Crystal  Space group  System  Functional  Remark  Volume [Å³/atom]  experiment
FeB-type HfSi  -  +1% uniaxial strain along [100]  PBEsol  -  16.7  unstrained HfSi (Pnma): volume 16.97 Å³/atom (diffraction)
AgZnSi  No. 187  -  optB88-vdW  -  17.3  -
Ta2VP3  No. 174  -  vdW-DF-cx  -  16.9  -
La2ZnTiO6  No. 123  -  PBEsol  -  12.0  La2ZnTiO6 (P21/c): volume 12.33 Å³/atom (diffraction)
AlBN2  No. 156  -1.6% biaxial strain in the (0001) plane  SCAN  -  8.0  -
Mo2SeTe3  P3m1  +1% uniaxial strain along [11-20]  LDA  -  23.5  -
GdNiGa2  Cmmm  -  PET-OMat-S (machine-learned potential)  -  18.6  -
Mg2GeZnO4  No. 160  -  SevenNet-l3i5 (machine-learned potential)  -  10.6  -
NiCuAl2  No. 99  -  PET-OMat-S (machine-learned potential)  -  13.0  -
CuCd2GaS4  No. 121  -1.2% biaxial strain in the (100) plane  PBE  -  22.2  -
TaWMo2Si8  No. 119  -  PBE  -  13.9  -
Zr3Si3N8  Pm  -  MACE-MPA-0+D3(BJ) (machine-learned potential)  -  13.5  -
CsCuBr3  C2221  -1% biaxial strain in the (010) plane  r2SCAN  -  30.9  unstrained CsCuBr3 (C2221): volume 30.98 Å³/atom (diffraction)
WMo3Se2Te6  No. 156  -  rVV10  -  25.2  -
GeSi3O8  No. 5  +1.5% biaxial strain in the (001) plane  PBE  -  15.7  -
Ti4Co7Ge6  No. 229  -  PBE  -  13.2  -
CdSnO3  No. 155  -3% biaxial strain in the (11-20) plane  PBE  -  12.9  -
kesterite Cu2ZnSnS4  -  -2.25% uniaxial strain along [001]  PBEsol  -  19.3  unstrained Cu2ZnSnS4 (I-4): volume 20.02 Å³/atom (293 K, diffraction)
zincblende BP  No. 216  -3% biaxial strain in the (111) plane  r2SCAN  -  11.1  unstrained BP (F-43m): volume 11.77 Å³/atom (diffraction)
HfTiO4  No. 31  +2.25% biaxial strain in the (001) plane  PBE  -  19.0  -
K2ClBr  P4/mmm  at 1.5 GPa  SCAN  -  30.6  -
Mo2Co  Fm-3m  at 2.5 GPa  EAM (force field)  not the ground state  16.9  -
TiPtS2Se2  No. 164  -  r2SCAN+rVV10  -  20.8  -
omega-phase Ti  -  at 4 GPa  PBE  -  16.5  Ti (P63/mmc) at ambient pressure: volume 17.66 Å³/atom (diffraction)
YScTa2O8  P2  +1.5% uniaxial strain along [100]  LDA  -  11.5  -
MgZnO2  No. 156  -  revPBE  -  12.6  -
Ge2Si  No. 12  at 4 GPa  LDA  -  20.1  -
CdZnO2  P3m1  -1.5% biaxial strain in the (0001) plane  PBE  -  14.2  -
cubic perovskite CsPbBr3  -  -  PBEsol  -  40.4  volume 40.45 Å³/atom (diffraction)
MoSn2  No. 180  -  PBEsol  -  19.1  -
CoPt2NiSi4  No. 6  -  rev-vdW-DF2  -  13.6  -
Ni4GeSi3  No. 6  -1.2% biaxial strain in the (001) plane  LDA  -  11.6  -